Calculated properties

crystal; space group; case; method; remark; result; lab value
C2SiTi; P3m1, #156; -; LDA; -; mean electron mass 0.24 electron masses; -
SnGe3Se4; Pm; -; LDA; -; computed band gap 0.53 eV; -
Cs2AgSbCl6 double perovskite; Fm-3m; +1.5% biaxial strain in the (001) plane; PBEsol; -; static permittivity 14.0; -
zinc-blende Si0.5Sn0.5; -; -; PBEsol; doubtful: it includes the strain energy of another functional's geometry; energy relative to the R-3m structure -82.61 meV/atom; -
tetragonal barium titanate; P4mm, #99; +2% biaxial strain in the (110) plane; MACE-MPA-0+D3(BJ) (machine-learned potential); -; lowest optical phonon at the zone centre (negative if imaginary) -171.4 cm⁻¹; -
HfSe2Te2V; -; freestanding sheet; PBEsol; -; net moment 0.23 μB per atom; -
TiPt7Si5Ge3; Pm; -; PBEsol; -; density of states within about 0.4 eV of the Fermi level 0.399 states/eV per atom; -
GaTa2; P63/mmc, #194; -; PBE; -; volume 17.1 Å³ per atom; -
W2Mo2SeS7; Cm; +1% biaxial strain in the (100) plane; PET-OMat-S+D3(BJ) (machine-learned potential); -; "energy relative to the unstrained cell 2.796 meV/atom; mean in-plane stress, positive in tension 2.502 GPa"; -
ReS2Se2W; P-6m2, #187; -; PBE+D3(BJ); -; volume 18.8 Å³ per atom; -
TiC; P63mc; -; PBEsol; -; density of states within about 0.2 eV of the Fermi level 0.124 states/eV per atom; -
NiAs-type chromium antimonide; -; no spin; PBE; -; "density of states within about 0.4 eV of the Fermi level 1.303 states/eV per atom; energy relative to the ferromagnetic start 415.9 meV per Cr atom"; -
AlBGaN3; Amm2, #38; -; rVV10; doubtful; hole mass (harmonic mean over directions) 1.681 m_e; -
calcite-type indium borate; R-3c, #167; -; r2SCAN; -; "lattice constant a 4.841 Å; lattice constant c 15.51 Å; density 5.495 g/cm³; mean distance to the nearest neighbour 1.535 Å"; a = 4.823, c = 15.456 Å (calcite type)
Si2SrTi2; P4mm, #99; -; PET-OMat-S (machine-learned potential); -; lowest optical phonon at the zone centre (negative if imaginary) 80.50 cm⁻¹; -
NiPtW2; Pmmm, #47; +1.5% biaxial strain in the (001) plane; PBEsol; -; volume 14.4 Å³ per atom; -
Hf3N6TaTi2; C2/m, #12; -4.5% biaxial strain in the (001) plane, other dimensions held; PBEsol; -; "density of states within about 0.4 eV of the Fermi level 0.354 states/eV per atom; energy relative to the unstrained cell 114.0 meV/atom; mean in-plane stress, positive in tension -42.71 GPa"; -
FeAs; P63/mmc; -; PBEsol; "not the ground state; without LO-TO splitting"; top optical phonon 299 cm⁻¹; -
ClCsI2Pb; Pmmm, #47; -; PBEsol; -; energy of formation -1.28 eV per atom; -
nickel monosilicide; P63/mmc, #194; -; PBEsol; -; "density of states at the Fermi level 0.480 states/eV per atom; mean Fermi velocity 6.944 10⁵ m/s; energy relative to the Pnma structure 547.4 meV/atom"; -
wurtzite gallium nitride; P63mc, #186; +4.5% shear strain between [1-100] and [0001]; Stillinger-Weber (force field); -; "energy relative to the unstrained cell 7.028 meV/atom; shear stress 4.337 GPa"; -
AlBNSb; Pmm2, #25; at 9 GPa; PBEsol; -; "density of states within about 0.2 eV of the Fermi level 0.218 states/eV per atom; mean Fermi velocity 7.735 10⁵ m/s"; -
ordered CsNiCl1.5I1.5; Cm, #8; +1% uniaxial strain along [001]; CHGNet 0.3.0+D3(BJ) (machine-learned potential); -; volume 31.6 Å³ per atom; -
wurtzite InN; P63mc; -; MACE-MPA-0+D3(BJ) (machine-learned potential); -; volume 15.8 Å³ per atom; volume = 15.39 Å³/atom (diffraction)
AsBrCaMn; Pmm2, #25; -; r2SCAN; "not the ground state; doubtful: it includes the strain energy of another functional's geometry"; energy of formation -1.05 eV per atom; -
HfZrGeSiO8; I-4; -; MACE-MPA-0 (machine-learned potential); -; energy of formation -2.98 eV per atom; -
MgCdCu2O4; Pm; Pm order with 62% unlike pairs; HSEsol; -; net moment 0.25 μB per atom; -
tantalum phosphide; P63mc, #186; -; PBEsol; -; volume 18.6 Å³ per atom; -
strontium magnesium niobate; P-3m1, #164; +1% uniaxial strain along [11-20]; WC; -; mean electron mass 0.67 electron masses; -
ScIn2YN4; P3m1; -1.5% biaxial strain in the (11-20) plane; MACE-MPA-0+D3(BJ) (machine-learned potential); -; "energy relative to the unstrained cell 2.808 meV/atom; mean in-plane stress, positive in tension -1.853 GPa"; -
K2NbO6Sb; P4/mmm, #123; -; PBEsol; doubtful; hole mass (harmonic mean over directions) 1.211 m_e; -
ordered ZnS0.5Se0.25Te0.25; P3m1, #156; P3m1 order with 20% unlike pairs; WC; -; computed band gap 0.17 eV; -